Crystal & Symmetry & Theory & V/N [A^3/atom] & lab value \\
\hline
AgAl15O24 & R3 & r2SCAN meta-GGA & 8.7 & - \\
InBe$_2$Hg$_2$CuTe$_6$ & No. 5 & r2SCAN+rVV10 & 28.4 & - \\
Si$_2$AsH$_4$ & No. 70 & r2SCAN meta-GGA & 31.0 & - \\
BaNi5Ga3 & Cmmm & r2SCAN meta-GGA & 15.9 & - \\
La$_2$SrO$_3$S & No. 160 & r2SCAN meta-GGA & 19.2 & - \\
V2O5 & C2 & HSE06 hybrid DFT & 17.7 & V2O5 (Pmmn): volume = 12.80 Å³/atom (292 K, diffraction) \\
TaYLa$_2$O$_5$Se$_2$ & No. 63 & r2SCAN meta-GGA & 19.1 & - \\
GeSi$_3$O$_8$ & No. 81 & r2SCAN meta-GGA & 18.9 & - \\
MgZnBe2Te4 & Pc & r2SCAN+rVV10 & 26.3 & - \\
Ti$_3$Na$_2$O$_7$ & No. 11 & r2SCAN meta-GGA & 12.1 & volume = 12.16 Å³/atom (diffraction) \\
Cu$_2$NiCaSr$_2$ & No. 63 & r2SCAN meta-GGA & 25.9 & - \\
Ni$_3$Y$_2$Si$_6$ & No. 164 & r2SCAN meta-GGA & 15.5 & - \\
Ga$_3$Fe & No. 136 & r2SCAN meta-GGA & 15.5 & volume = 16.07 Å³/atom (diffraction) \\
NaLiBiSbSe4 & P2/m & r2SCAN+rVV10 & 24.8 & - \\
Re$_3$WON$_7$H$_4$ & No. 26 & r2SCAN+rVV10 & 9.1 & - \\
Cu7Al2O10 & P-1 & r2SCAN+U+rVV10 & 10.0 & - \\